Computed values

MACE-MPA-0 (machine-learned potential) run on orthorhombic lanthanum diantimonide (#64) finished: volume = 31.0 Å³ per atom
SevenNet-l3i5 (machine-learned potential) run on tetragonal Ba1 O6 Pb1 Sn2 (#123) finished: volume = 14.4 Å³ per atom
PBE+D3(BJ) run on trigonal Mo1 S3 Se1 W1 (#156), -1.5% strain applied along the [1-100] axis finished: volume = 17.8 Å³ per atom
PBE+D3(BJ) run on monoclinic S5 Se3 W4 (#8), Cm ordering, 25% unlike pairs finished: volume = 18.3 Å³ per atom
revPBE run on cubic Al1 Mo1 Ru2 (#225), at p = 9 GPa finished: volume = 13.9 Å³ per atom
PET-MAD-S 1.6 (machine-learned potential) run on rhombohedral Mn1 Nb1 Ta1 V3 (#160) finished: volume = 14.6 Å³ per atom
r²SCAN run on gold finished: volume = 17.8 Å³ per atom; vs lab value: volume 16.88 Å³/atom (293 K, diffraction)
r2SCAN+D3(BJ)+SOC run on bcc caesium finished: volume = 119.7 Å³ per atom; vs lab value: volume 110.45 Å³/atom (5 K, diffraction)
PET-OMat-S (machine-learned potential) run on rhombohedral zinc germanium dinitride (#160), at p = 12 GPa finished: volume = 11.1 Å³ per atom; vs lab value: ZnGeN2 (Pna21) at ambient pressure: volume 11.40 Å³/atom (diffraction)
GGA-PBEsol run on cubic Al1 Mo6 Pt1 (#200), -1% strain applied along the [001] axis finished: volume = 15.0 Å³ per atom
GFN1-xTB (tight binding) run on orthorhombic Mo3 S8 Ta1 (#44), +0.5% strain applied along the [001] axis finished: volume = 17.5 Å³ per atom
PBE+D3(BJ) run on trigonal B5 In3 N8 (#156) finished: volume = 11.4 Å³ per atom
PET-OMAD-S (machine-learned potential) run on trigonal Cu2 Pt1 (#164) finished: volume = 12.8 Å³ per atom
GGA-PBEsol run on monoclinic Nb1 O5 Ta1 (#10), ε_biax = +1% in the (100) plane finished: volume = 12.4 Å³ per atom
MACE-MPA-0 (machine-learned potential) run on orthorhombic As4 Be2 Sb1 Ta1 (#25) finished: volume = 22.3 Å³ per atom
GGA-PBEsol run on tetragonal trilithium antimonide (#123) finished: volume = 17.9 Å³ per atom; vs lab value: Li3Sb (Fm-3m): volume 17.75 Å³/atom (diffraction)
GGA-PBE run on Ti3B2Si (P63/mmc), +0.8% biaxial strain in the (0001) plane finished: volume = 13.3 Å³ per atom
GGA-PBE run on monoclinic Fe1 K1 Se2 (#15) (remark: not the ground state) finished: volume = 27.7 Å³ per atom
GGA-PBEsol run on tetragonal niobium monoarsenide (#109) finished: volume = 17.2 Å³ per atom; vs lab value: volume 17.39 Å³/atom (diffraction)
GGA-PBEsol run on trigonal C2 Ge2 Si3 Sn1 (#156) finished: volume = 16.8 Å³ per atom
MACE-MPA-0 (machine-learned potential) run on orthorhombic Bi1 Nb1 O6 Sr2 (#38) finished: volume = 24.4 Å³ per atom
LDA run on cubic titanium disilicide (#225) finished: volume = 16.5 Å³ per atom; vs lab value: TiSi2 (Fddd): volume 14.14 Å³/atom (diffraction)
GGA-PBE run on monoclinic O7 Sc2 Si1 Sn1 (#8) finished: volume = 13.3 Å³ per atom
PET-OMat-S (machine-learned potential) run on trigonal N3 Ti1 V1 Zr1 (#156) finished: volume = 10.2 Å³ per atom